{"formula": "tetragonal GeHfO₈Si₂", "sg": "I4̄m2", "xc": "SCAN", "calculated minimum direct energy gap [eV]": 2.156}
{"formula": "alpha-ferrous sulphate", "case": "under uniaxial strain of +1.2% in the [100] direction", "observed": "unstrained FeSO4 (orthorhombic, Cmcm): ordered moment = 4.1 μB (for Fe, 4.2 K)", "xc": "PBE+U", "maximum atom-resolved spin moment [μ_B]": 3.617}
{"formula": "tetragonal BaMn₂O₆Sr", "sg": "P4/mmm", "case": "keeping the BaSrTa₂O₆ lattice", "xc": "PBEsol", "⟨d_NN⟩ [Å]": 2.177, "average distance from the Mn site to its 6 nearest neighbors [Å]": 2.026}
{"formula": "bixbyite In2O3", "sg": "Ia-3", "observed": "optical gap = 3.7 eV (roughly, the onset of strong absorption, above a weak onset, at an unstated temperature)", "xc": "PBEsol", "calculated bandgap [eV]": 1.01}
{"formula": "TaNbC2", "sg": "P-6m2", "case": "-0.8% biaxial strain in the (0001) plane", "xc": "LDA", "cell parameter a [Å]": 3.632, "c lattice constant [Å]": 4.376, "crystal density [g/cc]": 9.892, "⟨d_NN⟩ [Å]": 2.097, "shortest C–X distance (X in the first shell) [Å]": 2.097, "d_max from C to its first coordination shell [Å]": 2.188}
{"formula": "L10 AuCu", "sg": "P4/mmm", "xc": "PBEsol", "calculated bandgap [eV]": 0.00}
{"formula": "monoclinic Cd₂MgSeTe₂", "sg": "Cm", "xc": "PBEsol", "directionally averaged hole effective mass (harmonic mean) [m0]": 0.237, "polycrystalline shear modulus in the Voigt-Reuss-Hill approximation [GPa]": 13.71, "aggregate Young's modulus Y (VRH) [GPa]": 37.16, "Hill-averaged Poisson ratio": 0.355, "longitudinal acoustic velocity (polycrystalline average) [km/s]": 3.464}
{"formula": "orthorhombic disilicon dinitride oxide", "sg": "Cmc2₁", "observed": "volume = 11.70 Å³/atom (diffraction)", "xc": "r2SCAN", "V/N [Å³/atom]": 11.9}
{"formula": "cubic AgCl₆Rb₂Sb", "sg": "Fm3̄m", "case": "-2.4% (111) biaxial strain", "xc": "r²SCAN+D3(BJ)", "conduction-band effective mass [m0]": 0.37}
{"formula": "monoclinic La₂LuO₆Y", "sg": "Pm", "xc": "SevenNet-0 (machine-learned potential)", "formation enthalpy [eV per atom]": -3.49}
{"formula": "HfTiB2", "sg": "Pmc21", "case": "-1% uniaxial strain along [100]", "xc": "PBEsol", "electronic DOS in a window of about ±0.2 eV centered on the Fermi energy [states/eV per atom]": 0.506, "E_strain [meV/atom]": 1.806, "σ_uniaxial (tensile > 0) [GPa]": -4.951}
{"formula": "tetragonal B₂Te₅", "sg": "I4/m", "xc": "PBE", "compression modulus [GPa]": 18}
{"formula": "orthorhombic AgCoCu₃", "sg": "Imm2", "case": "under uniaxial strain of -1% in the [010] direction", "xc": "MACE-MPA-0 (machine-learned potential)", "E_strain [meV/atom]": 0.181, "σ_uniaxial (tensile > 0) [GPa]": -0.425}
{"formula": "CuAu-ordered In₀.₅Ga₀.₅Sb", "xc": "PBEsol", "cell parameter a [Å]": 4.464, "c lattice constant [Å]": 6.335, "crystal density [g/cc]": 5.631, "⟨d_NN⟩ [Å]": 2.707}
{"formula": "monoclinic AsGaInP", "sg": "Cm", "xc": "LDA", "V/N [Å³/atom]": 23.5}
{"formula": "rhombohedral aluminium carbide", "xc": "r²SCANh", "calculated minimum direct energy gap [eV]": 2.978}
{"formula": "hexagonal cesium trichlorotitanate(III)", "sg": "P6₃/mmc", "case": "-0.5% (0001) biaxial strain", "xc": "PBE", "remark": "doubtful: the k-mesh, or the interpolation on it, may be too coarse", "maximum atom-resolved spin moment [μ_B]": 0.895}
{"formula": "Ti2GaC MAX phase", "sg": "P63/mmc", "case": "+1.8% shear strain between [0001] and [11-20]", "xc": "PET-OMAD-S (machine-learned potential)", "E_strain [meV/atom]": 1.405, "τ_shear [GPa]": 1.872}
{"formula": "InS", "case": "sheet, +1% biaxial strain in its plane", "xc": "rSCAN", "IP [eV]": 6.01}
{"formula": "trigonal BIn₃N₄", "sg": "P3m1", "xc": "r2SCAN", "V/N [Å³/atom]": 13.3}
{"formula": "wurtzite gallium(III) antimonide", "observed": "GaSb (F-43m): Knoop hardness = 448 kgf/mm² (single crystal), longitudinal speed of sound = 4.3 km/s, transverse speed of sound = 2.52 km/s, Debye temperature = 269 K (from the low-temperature elastic constants, on a single crystal); GaSb (zincblende, F-43m): Poisson's ratio = 0.31", "xc": "CHGNet 0.3.0 (machine-learned potential)", "single-crystal elastic constant C44 [GPa]": 2.45, "Hill-averaged Poisson ratio": 0.384, "theoretical Vickers hardness (H_v, empirical model) [GPa]": 1.002, "longitudinal acoustic velocity (polycrystalline average) [km/s]": 2.573, "polycrystalline shear wave velocity [km/s]": 1.116, "Θ_D (elastic) [K]": 121.0}
{"formula": "hexagonal FMg₂MoP₂", "sg": "P6̄m2", "xc": "PBEsol", "formation enthalpy [eV per atom]": -1.04}
{"formula": "trigonal AlGa₅N₆", "sg": "P31m", "case": "under uniaxial strain of -2% in the [112̄0] direction", "xc": "LDA", "conduction-band effective mass [m0]": 0.19}
{"formula": "cubic Ag₃NbSe₄", "sg": "P4̄3m", "xc": "PBE+D3(BJ)-ATM", "lowest zone-center optical phonon frequency (negative if imaginary) [cm^-1]": 36.16, "ε_∞ (isotropic average)": 6.081}